Computed values

Task: estimate the rSCAN result for ordered AlP0.75As0.25 (space group No. 38).
Answer: directional harmonic mean hole mass ⟨1/mh*⟩⁻¹ 0.351 mₑ

Q: What does PET-MAD-S 1.6 (machine-learned potential) give for ordered Sn0.875Si0.125 (space group No. 215)?
A: The volume is 33.3 A^3/atom.

Task: estimate the GGA-PBE result for AsNbPTa (space group No. 44) (-3% equibiaxial strain in (001)).
Answer: volume 16.3 A^3/atom

Q: What does Vashishta (force field) give for orthorhombic tridymite (silicon dioxide) (space group No. 20)?
A: The volume is 14.4 A^3/atom.
Measurements on it find a volume of 15.08 Å³/atom (diffraction).

Q: What does rev-vdW-DF2 give for MoReS3Se (space group No. 25)?
A: The longest Mo–neighbour distance in the first coordination sphere is 2.544 Å.

Q: What does GGA-PBE give for CoAl4 (space group R-3m)?
A: The magnetic moment is 0.11 μ_B/atom.

Task: estimate the GGA-PBEsol result for bismuth orthovanadate (space group No. 65) (remark: doubtful: the gap is so narrow that the bands may be crossed or inverted).
Answer: theoretical smallest direct gap 0.081 eV

Task: estimate the DFT-LDA result for tantalum(V) oxide (space group No. 59).
Answer: ΔE (vs. Pbam phase) -133.2 meV atom⁻¹

Task: estimate the GGA-PBE result for rhombohedral bismuth (space group No. 166).
Answer: volume 36.9 A^3/atom
In the lab, it shows a volume of 35.38 Å³/atom (diffraction).

Task: estimate the MACE-MPA-0 (machine-learned potential) result for Ge5S2Se3 (space group C2/m) (remark: without LO-TO splitting).
Answer: highest phonon wavenumber at q = 0 (without LO–TO splitting) 194 cm^-1

Q: What does PET-OMat-S (machine-learned potential) give for a two-dimensional (2D) nanosheet of Hf2Se8SnZr (-0.5% in-plane biaxial strain)?
A: The strain energy is 0.481 meV atom⁻¹ and the mean in-plane 2D stress (positive = tensile) is -0.371 N/m.

Task: estimate the DFT-LDA result for Pb2HfSnO6 (space group P4/mmm) (remark: doubtful: it includes the strain energy of another functional's geometry).
Answer: ΔHf -2.34 eV atom⁻¹

Task: estimate the HSE06@PBE result for AlSb (space group F-43m).
Answer: theoretical smallest direct gap 1.922 eV
In experiments on it, the smallest direct gap is 2.22 eV (300 K, optical).

Q: What does r²SCAN give for Al4Cu15 (space group No. 123) (-2% equibiaxial strain in (001))?
A: The lattice parameter a is 3.550 Å, the cell length c is 18.28 Å, the ρ_calc is 7.645 g cm⁻³, the average nearest-neighbor distance is 2.487 Å, the d_min(Cu–first shell) is 2.421 Å and the longest Cu–neighbour distance in the first coordination sphere is 2.592 Å.

Task: estimate the DFT-LDA result for ordered W0.5Mo0.5Si2 (space group No. 12) (uniaxially strained by +1.5% along [001]).
Answer: density of states within about 0.2 eV of the Fermi energy 0.089 states/eV per atom

Task: estimate the mBJ result for O12Sn3Sr4Zr (space group No. 47) (at 2 gigapascals).
Answer: theoretical band-gap energy 3.68 eV